First-principles data

Formula, Space group, System, Method, Remark, Result, experiment
AlBSb2, R3m, -, DFT-LDA, doubtful: so small a gap may close between the k-points, computed Eg 0.04 eV, -
SrBr2, P42/mnm, -, SCAN, -, volume 39.0 Å³/atom, SrBr2 (P4/n): volume 32.08 Å³/atom (diffraction)
LaPt2Si2, P4/nmm, -, PET-OMat-S (machine-learned potential), -, ΔHf -1.12 eV/atom, -
Zr₄WC₅, R3̄m, -, CHGNet 0.3.0 (machine-learned potential), -, volume 12.5 Å³/atom, -
beta-SbO2, C2/c, -, PBEsol+D3(BJ), -, conduction-band effective mass 0.78 m_0, -
Li6NBi, P-6m2, -, DFT-LDA, -, "near-Fermi-level density of states (DOS, window half-width ≈ 0.2 eV) 0.049 states/eV per atom", -
Sr₂HfZrO₆, P2₁/c, +2.4% biaxial strain in the (001) plane, HSE06@PBE, -, computed direct band gap 5.486 eV, -
SnGeN₂, Ima2, +0.5% biaxial strain in the (001) plane, PBE+D3, -, hole eff. mass (directional harmonic avg.) 0.629 m_0, -
Ga₅BP₆, Cm, -, GGA-PBEsol, without LO-TO splitting, top zone-centre optical mode 620 1/cm, -
MgWO₄, I4₁/amd, -, GGA-PBEsol, -, mean clamped-ion dielectric constant 3.435; zero-frequency electronic refractive index (directional average) 1.853; birefringence (ne − no) 0.033, "MgWO4 (P2/c): refractive index 2.167 (at 1064 nm, greatest principal value, prisms)"
rhombohedral BaTiO₃, -, "+2% biaxial strain in the (0001) plane, other dimensions held", revPBE, -, E_strained − E_unstrained 7.480 meV atom⁻¹; average of the two in-plane principal stresses (tension taken as positive) 4.293 GPa, -
CsKMgSe₂, P4̄m2, at 3 GPa, GGA-PBEsol, -, conduction-band effective mass 0.38 m_0, -
CaZnCl₄, -, atomically thin sheet, GGA-PBEsol, -, mean nearest-neighbor separation 2.504 Å; thickness between the outermost atoms 2.837 Å; a-axis length 3.757 Å; unit-cell edge length b 6.567 Å; Ca-site bond length averaged over the 6 nearest neighbours 2.695 Å, -
TlBiS₂, R3̄m, -3.6% uniaxial strain along [11-20], PET-OMat-S (machine-learned potential), -, wavenumber of the lowest-lying optical phonon at the Brillouin zone centre (negative if imaginary) 37.94 1/cm, -
NaAs, F4̄3m, -, GGA-PBEsol, -, volume 33.7 Å³/atom, -
Mg₁₀AlAs, Amm2, +1.2% uniaxial strain along [010], RPBE, -, "near-Fermi-level density of states (DOS, window half-width ≈ 0.4 eV) 0.379 states/eV per atom", -
Cs₂PdI₆, I4/mmm, -, HSE06 hybrid DFT, -, computed Eg 1.40 eV, -
TaSi₇C₈, R3m, +0.8% uniaxial strain along [0001], GGA-PBE, -, volume 11.1 Å³/atom, -
CdCoO₃, P4/mmm, at 6 GPa, GGA-PBEsol, -, volume strain εV -3.192 %, -
W₂NbCrN₄, P3m1, -2% biaxial strain in the (0001) plane, r2SCAN meta-GGA, -, "near-Fermi-level density of states (DOS, window half-width ≈ 0.4 eV) 0.434 states/eV per atom; E_strained − E_unstrained 19.27 meV atom⁻¹; average of the two in-plane principal stresses (tension taken as positive) -16.42 GPa", -
NbMoN₂, P6̄m2, at 7.5 GPa, GGA-PBEsol, -, a-axis length 2.870 Å; lattice constant c 5.642 Å; mass density 8.947 g/cm3; mean nearest-neighbor separation 2.167 Å; shortest center-to-vertex distance in the Nb coordination polyhedron 2.194 Å; maximum first-shell bond length around niobium 2.194 Å, -
HfTiSi₂O₈, I4̄m2, +1.2% biaxial strain in the (001) plane, HSEsol, -, computed Eg 3.97 eV, -
K₂ZnSiSe₄, I4̄, -, PET-MAD-S 1.6 (machine-learned potential), -, ΔHf -1.05 eV/atom, -
InScAl₂O₆, P2₁/c, +0.5% biaxial strain in the (001) plane, PET-MAD-S 1.6 (machine-learned potential), without LO-TO splitting, top zone-centre optical mode 805 1/cm, -